WV2 [Fd-3m, No. 227] / PET-OMAD-S (machine-learned potential) / V/N 13.7 Å3/atom
zinc blende CdTe [F-43m, No. 216], biaxial ε∥ = -1.5%, (001) plane / Stillinger-Weber (force field) / V/N 33.9 Å3/atom [expt.: unstrained CdTe (F-43m): volume 34.01 Å³/atom (diffraction)]